Computed values

| crystal | symmetry | theory | volume per atom [Å3/atom] | expt. |
|---|---|---|---|---|
| zinc silicate | I4̄2d | DFT (PBEsol) | 11 | Zn2SiO4 (R-3): volume = 12.42 Å³/atom (diffraction) |
| LaZrO2 | P3 | DFT (r2SCAN) | 17 | - |
| PbMg2O4 | Imma | HSEsol | 12 | - |
| Sc2InN3 | P-3m1 | DFT (r2SCAN) | 12 | - |
| ZrTaV₂Se₆ | R3 | r2SCAN+rVV10 | 21 | - |
| Ce₂YPaO₈ | I4̄m2 | DFT (r2SCAN) | 13 | - |
| Cu₂NbO₄F | Pnnm | DFT (r2SCAN) | 12 | - |
| Sr₂BC₅ | C2 | r2SCAN+rVV10 | 16 | - |
| MoBr₂F₂ | Cmce | r2SCAN+U+rVV10 | 23 | - |
| CsNdHgTe3 | Cmcm | r2SCAN+rVV10 | 38 | - |
| Ca₂YP | P3m1 | DFT (r2SCAN) | 34 | - |
| Fe₂HfSi | Fm3̄m | DFT (r2SCAN) | 13 | - |